DFT results

crystal & space group & case & theory & remark & result & measured \\
\hline
LiCdFeF$_{6}$ & P$\bar{3}$1c, no. 163 & - & PBE+U & - & volume 13 Å³ per atom & - \\
La$_{5}$LuO$_{9}$ & R3, no. 146 & - & rSCAN & - & mean electron effective mass 1.23 electron masses & - \\
MgPbTi2O6 & I4mm & - & MACE-MPA-0 (machine-learned potential) & without LO-TO splitting & highest zone-center phonon frequency 817 cm⁻¹ & - \\
YLaCl$_{6}$ & P$\bar{6}$, no. 174 & (0001) in-plane biaxial strain of +1% & HSE03 & - & calculated smallest direct gap 5.231 eV & - \\
Zn2Sb & P4/nmm & - & PBEsol & - & density 7.497 g/cm³; mean distance to the nearest neighbour 2.687 Å; lattice constant a 4.001 Å; lattice constant c 6.989 Å; mean distance from the Zn site to its first shell of neighbours 2.842 Å & - \\
Cd$_{2}$SSe & P3m1, no. 156 & external pressure of 1.5 GPa & PBEsol & without LO-TO splitting & highest zone-center phonon frequency 274 cm⁻¹ & - \\
Y$_{2}$TeSe & R$\bar{3}$m, no. 166 & - & PBEsol & - & formation energy -1.6 eV per atom & - \\
Ba$_{2}$ZrSnO$_{6}$ & P4/mmm, no. 123 & - & WC & - & hole mass (harmonic mean over directions) 1.367 m_e & - \\
zincblende SiGe & - & - & SCAN & - & bulk modulus 85 GPa & - \\
MnFeCo$_{3}$Ni$_{3}$ & R$\bar{3}$m, no. 166 & - & MACE-MPA-0 (machine-learned potential) & - & volume 11 Å³ per atom & - \\
Li2Fe3SbO8 & Cc & - & r2SCAN & - & net magnetic moment 0.0 μB per atom & - \\
BiNbO$_{4}$ & Cmmm, no. 65 & - & PBEsol & without LO-TO splitting & highest zone-center phonon frequency 731 cm⁻¹ & BiNbO4 (Pnna): highest zone-centre phonon = 894 cm⁻¹ (powder, Raman scattering at room temperature) \\